Computed values

In2GaSb3S9, 2D sheet / r2SCAN meta-GGA / calculated Eg^dir 1.539 eV
cubic barium zirconium oxide in Pm-3m, no. 221, at 4 gigapascals / DFT-LDA / cell volume per atom 14.1 Å^3/atom; vs observed: BaZrO3 (Pm-3m) at ambient pressure: volume 14.73 Å³/atom (diffraction)
Mo2S2SeTe in P3m1, no. 156, -2% equibiaxial strain in (0001) / DFT-LDA / cell volume per atom 18.6 Å^3/atom
hafnium titanate (HfTiO4) in P-4m2, no. 115 / optB88-vdW / wavenumber of the lowest-lying optical phonon at the Brillouin zone centre (negative if imaginary) -133.4 cm^-1